Simulation summary

We ran vdW-DF3-opt2 on the (110) surface of Cs2KRhF6 (Fm-3m, no. 225) (t_film = 9.6 Å) (remark: doubtful: it includes the strain energy of another functional's geometry) and found that its specific surface energy is 0.48 J m⁻².

We ran r2SCAN+rVV10 on Sn2PtSe6 (P-31m, no. 162) and found that its single-crystal elastic constant C33 is 25.01 GPa, its single-crystal elastic constant C44 is 6.66 GPa and its Poisson's ratio ν_H in the Hill approximation is 0.257.

When CrMn2C (Cmcm, no. 63) is calculated with vdW-DF-C09, the DOS within ~0.4 eV of E_F is 0.981 states/eV per atom.

We ran PET-OMat-S (machine-learned potential) on RhCu5 (C2/m) and found that its lowest optical phonon frequency at Γ (imaginary shown as negative) is 124.8 cm⁻¹.

We ran HSE06 on Ti2MoAl (P4/mmm, no. 123) and found that its theoretical VBM–CBM gap is 0.00 eV.

When Ga_Cr in BaCrP2O7 (P-1, no. 2) (1/4 substitution) is calculated with PBEsol+DMFT, the largest persistent d-electron local moment in the paramagnet is 3.926 μ_B and the largest unscreened (instantaneous) d-shell local moment is 3.969 μ_B.

We ran r2SCAN on CrTi2Te4 (C2/m, no. 12) and found that its magnetic moment is 0.60 μB/atom.

When LaY2AlO6 (R3, no. 146) is calculated with SevenNet-l3i5+D3(BJ) (machine-learned potential), the polycrystalline shear modulus in the Voigt-Reuss-Hill approximation is 63.91 GPa, the Hill-averaged Young's modulus is 167.7 GPa, the single-crystal elastic constant C11 is 281.8 GPa, the single-crystal elastic constant C12 is 121.0 GPa, the single-crystal elastic constant C13 is 85.11 GPa and the single-crystal elastic constant C33 is 215.2 GPa.

When the (10-11) surface of PtAg2 (P-3m1, no. 164) (t_film = 11.4 Å) is calculated with LDA, the vacuum work function is 4.89 eV.

We ran PBEsol on the (100) surface of Nb6WPt (I4/mmm, no. 139) (t_film = 11.4 Å) and found that its DOS within ~0.2 eV of E_F is 0.997 states/eV per atom.

When the (101) surface of digallium pentatelluride (Ga2Te5) (I4/m, no. 87) (t_film = 20.6 Å) is calculated with PBEsol, the theoretical minimum vertical band gap is 1.025 eV. Experiment gives Ga2Te5 (I4/m) a smallest direct gap of 1.36 eV (film, optical absorption corrected for scattering).

We ran optB88-vdW on kotulskite (palladium monotelluride) and found that its DOS within ~0.4 eV of E_F is 0.528 states/eV per atom.